crystal	space group	case	theory	remark	atomic volume [Å^3/atom]	experiment
Fe₅NiSi₂	#115	-	r²SCAN	-	11	-
ordered Sr₀.₈Ca₀.₂O	#87	-	rigid-ion Morse (force field)	-	16	-
InAlTe2	Cm	-	GAM	doubtful: it relaxed to a cell whose proportions differ from the given one's by over 8%	39	-
NbIr2Co	Ama2	-	PET-OMat-S (machine-learned potential)	-	14	-
C₂N₂S₂Se	#62	external pressure of 1 GPa	PET-MAD-S 1.6+D3(BJ) (machine-learned potential)	-	18	C2N2S2Se (Pnma) at ambient pressure: volume 20.37 Å³/atom (diffraction)
CS₂	#62	-	r²SCAN+rVV10	-	25	-
alpha-Ti	-	-	SevenNet-0 (machine-learned potential)	-	17	volume 17.66 Å³/atom (diffraction)
hcp Co	P63/mmc	-1.6% uniaxial strain along [1-100]	TM	-	10	unstrained Co (P63/mmc): volume 11.08 Å³/atom (diffraction)
RaAgSF	P4/nmm	-1.5% uniaxial strain along [001]	HSE	-	22	-
bcc Ag	-	external pressure of 2 GPa	r²SCAN	-	17	Ag (Fm-3m) at ambient pressure: volume 16.87 Å³/atom (diffraction)
Fe₂B	#140	(001) in-plane biaxial strain of -1.2%	r²SCAN+rVV10	doubtful	9	unstrained Fe2B (I4/mcm): volume 9.24 Å³/atom (diffraction)
VFePdNi	#10	-	SevenNet-0 (machine-learned potential)	-	13	-
Pb2SnO4	Pnma	-	GGA-PBEsol	-	18	-
YC	#63	-	r²SCAN	-	16	-
Mg₂InSbO₆	#146	-	HSE	-	11	-
In₂Al₃As₄Sb	#119	-	r²SCAN	-	26	-
ReFeGe	#194	-	MACE-MPA-0 (machine-learned potential)	-	13	-
Y3NbO7	Cmcm	-	r²SCAN	-	13	-
LaZn₂GeP	#63	-	MACE-MPA-0 (machine-learned potential)	-	21	-
HfNi2Al5	I4/mmm	-4.5% biaxial strain in the (001) plane	r²SCAN	-	13	-
Sr₂InBiO₂Te₃	#8	-	SevenNet-l3i5 (machine-learned potential)	-	29	-
Lu₅BiS₄	#71	-	r²SCAN	-	21	-
C10H22MgN4O16P4	P-1	at 2 GPa	PET-OMAD-S+D3(BJ) (machine-learned potential)	-	8	C10H22MgN4O16P4 (P-1) at ambient pressure: volume 9.42 Å³/atom (294 K, diffraction)
LaNiAl	#12	-	HSEsol	-	20	-
Ti₂CuAl	#47	external pressure of 8 GPa	PET-MAD-S 1.6 (machine-learned potential)	-	14	-
La₃CuSiS₇	#173	-	GGA-PBEsol	-	22	-
Gd3S2F4	I4/mmm	+3% uniaxial strain along [001]	HSE	-	17	-
ordered Sn₀.₂Ge₀.₈Se	#12	-	r²SCAN	-	23	-
Pd₆NiBi	#123	uniaxial [001] strain of +1%	DFT-LDA	-	15	-
Cd₅Zn₂Te₇	#160	-	HSE	-	33	-
C14H14Cl2N2O4Pt	C2/c	at 6 GPa	r²SCAN+D3(BJ)	-	9	C14H14Cl2N2O4Pt (C2/c) at ambient pressure: volume 10.99 Å³/atom (150 K, diffraction)
W₂NiPt	#47	-	r²SCAN	-	14	-